DFT-PBE gives rhombohedral Li2NiCo3O8 (space group R3m, no. 160) a volume of 9.4 A^3/atom.

DFT-PBEsol gives spinel CuRh2Se4 (+0.8% equibiaxial strain in (001)) a volume of 19.2 A^3/atom.

DFT-r2SCAN gives orthorhombic Au2SiP2 (space group Cmcm, no. 63) a volume of 19.7 A^3/atom.

rigid-ion Morse (force field) predicts that cubic Sr2ZrTiO6 (space group Fm-3m, no. 225) has a volume of 13.1 A^3/atom.

DFT-PBE gives anatase hafnium(IV) oxide (-2% equibiaxial strain in (001)) a volume of 13.9 A^3/atom. In experiments on unstrained HfO2 (P21/c), the volume is 11.53 Å³/atom (diffraction).

GFN1-xTB (tight binding) gives InGa3O6 (space group Cm) (+0.5% biaxial strain in the (010) plane) a volume of 12.6 A^3/atom.

DFT-r2SCAN predicts that PaBr4 (space group I41/amd) has a volume of 32.2 A^3/atom. Measurements on it find a volume of 30.98 Å³/atom (diffraction).

rev-vdW-DF2 gives PbZnSe2 (space group P-6m2) a volume of 31.1 A^3/atom.